Computed values

- Lu2NiS4 (Fd-3m, #227): PET-OMat-S (machine-learned potential) (remark: not the ground state) volume per atom 22.1 Å³/atom
- chromium hexafluoride (CrF6) (R-3, #148), at 4 GPa: r2SCAN+rVV10 volume per atom 10.4 Å³/atom
- AlHf3P (Cmcm, #63): PET-OMat-S (machine-learned potential) volume per atom 19.8 Å³/atom
- GaInZn2MgO6 (Pm, #6), +1.5% biaxial strain in the (001) plane: PBEsol volume per atom 12.1 Å³/atom
- TiTa2VS8 (P2/m): rVV10 volume per atom 19.5 Å³/atom
- Cu5Pt2Ni (Pmmm, #47): r2SCAN volume per atom 12.5 Å³/atom
- 2H-cesium nickel fluoride, no spin: r2SCAN+rVV10 volume per atom 16.6 Å³/atom; vs experimental value: CsNiF3 (P63/mmc): volume = 17.60 Å³/atom (diffraction)
- MnFe5Pd2 (Pmmm), -1% biaxial strain in the (001) plane: PBEsol volume per atom 12.5 Å³/atom
- Co4Pd3Ni3 (P3m1), +2% uniaxial strain along [11-20]: PBEsol volume per atom 12.0 Å³/atom
- ZrAl2BaO6 (P4/mmm, #123), at 20 GPa: LAK volume per atom 9.9 Å³/atom
- Sc2Rh4GaAl (P4/mmm): vdW-DF3-opt1 volume per atom 14.6 Å³/atom
- Pb3CdSe4 (I4/mmm): r2SCAN volume per atom 28.0 Å³/atom
- Li2TeF6 (P312, #149): SevenNet-0 (machine-learned potential) volume per atom 12.7 Å³/atom
- Ir3Fe2 (C2/m, #12), spins parallel: PBEsol volume per atom 13.0 Å³/atom
- MoTiNbS6 (P3m1, #156): rVV10 volume per atom 19.3 Å³/atom
- PtSi (P63/mmc): PBEsol volume per atom 15.7 Å³/atom; vs experimental value: PtSi (Pnma): volume = 14.95 Å³/atom (diffraction)
- Zn2Ni4HfGe (P4/mmm, #123): AM05 volume per atom 12.6 Å³/atom
- InAl3P3Sb (Pmm2), +2% uniaxial strain along [001]: MACE-MPA-0 (machine-learned potential) volume per atom 24.2 Å³/atom
- carbon monoxide (CO) (Pnma, #62): HSE06+D3 volume per atom 22.0 Å³/atom
- alpha-BaZrP2O8 (C2/m): SevenNet-0 (machine-learned potential) volume per atom 15.7 Å³/atom
- MoTe2F (R-3m, #166): PBEsol volume per atom 22.2 Å³/atom
- Ir4Zr4Si3Ge (Pm, #6), -4.5% uniaxial strain along [100]: r2SCAN volume per atom 15.9 Å³/atom
- CuNi2Sc3 (P-3m1, #164): PBEsol volume per atom 15.6 Å³/atom
- Pd2TeSeS2 (P1, #1), P1 order with 67% unlike pairs: PET-MAD-S 1.6 (machine-learned potential) (remark: doubtful: it relaxed to a cell whose proportions differ from the given one's by over 8%) volume per atom 23.4 Å³/atom